First-principles data

cooperite (platinum monosulfide), biaxial ε_∥ = -0.8%, (110) plane by GGA-PBEsol => atomic volume 18.3 A^3/atom [lab value: unstrained PtS (P42/mmc): volume = 18.36 Å³/atom (diffraction)]
ordered Sn₀.₅Ge₀.₅O₂ [Pmmm, no. 47], +1.5% [100] uniaxial strain by GGA-PBEsol => atomic volume 10.9 A^3/atom
ZnLa₂Ca [P4/mmm, no. 123] by MS-PBEl => atomic volume 33.9 A^3/atom
PtMg₂ [C2/c, no. 15] by mBEEF => atomic volume 16.5 A^3/atom
Ag₂Pd₆Zr₃Hf [I4mm, no. 107] by r²SCAN => atomic volume 17.5 A^3/atom
InZr₄AlC₂ [P6̄m2, no. 187] by PET-MAD-S 1.6 (machine-learned potential) => atomic volume 17.9 A^3/atom
SnZnCu₂Se₂S₂ [Fmm2, no. 42], periodic 1/1 multilayer by r²SCAN => atomic volume 21.4 A^3/atom
HfSe [P4/nmm, no. 129] by rVV10 => atomic volume 20.8 A^3/atom
W2CuAl5 [P4/mmm] by GGA-PBEsol => atomic volume 14.4 A^3/atom
InBNP [P3m1, no. 156], under 5 GPa pressure by GGA-PBEsol => atomic volume 13.2 A^3/atom
PdIr₂Y₃ [P4/mmm, no. 123] by r²SCAN+D3(BJ)-ATM => atomic volume 20.2 A^3/atom
AgAuSn8 [C222] by LDA => atomic volume 24.6 A^3/atom
Co₃V₂ [I4/mmm, no. 139], under 16 GPa pressure by r²SCAN+rVV10 => atomic volume 10.6 A^3/atom
ZnS (zinc(II) sulfide) [R3m, no. 160], biaxial ε_∥ = +4.5%, (0001) plane by GGA-PBEsol => atomic volume 20.4 A^3/atom [lab value: unstrained ZnS (8-layer polytype, P63mc): volume = 19.71 Å³/atom (diffraction)]
LaSr₂NaSe₄ [P2/m, no. 10] by GGA-PBEsol => atomic volume 28.6 A^3/atom
Y₂SSe₂ [Immm, no. 71] by PET-MAD-S 1.6+D3(BJ) (machine-learned potential) => atomic volume 27.3 A^3/atom
ordered Zn₀.₅Hg₀.₅S [P3m1, no. 156] by LDA => atomic volume 21.6 A^3/atom
chalcopyrite CuBS₂, +4.5% [001] uniaxial strain by PET-MAD-S 1.6+D3(BJ) (machine-learned potential) => atomic volume 14.1 A^3/atom
Ga₂Ti₆BC [Fm3̄m, no. 225] by HSE => atomic volume 14.5 A^3/atom
Pb₅Se₇ [C2/m, no. 12] by SevenNet-l3i5 (machine-learned potential) => atomic volume 29.9 A^3/atom
Ga₂AgLiS₄ [I4̄2m, no. 121], biaxial ε_∥ = +1.2%, (001) plane by HSE => atomic volume 21.0 A^3/atom
Sr₄SiGeO₈ [F222, no. 22] by HSE => atomic volume 15.6 A^3/atom
LaYO2H2 [P-4m2], 1 + 1 superlattice by r²SCAN => atomic volume 13.7 A^3/atom
AgYSSe [Cmm2, no. 35], +0.75% [010] uniaxial strain by r²SCAN => atomic volume 23.3 A^3/atom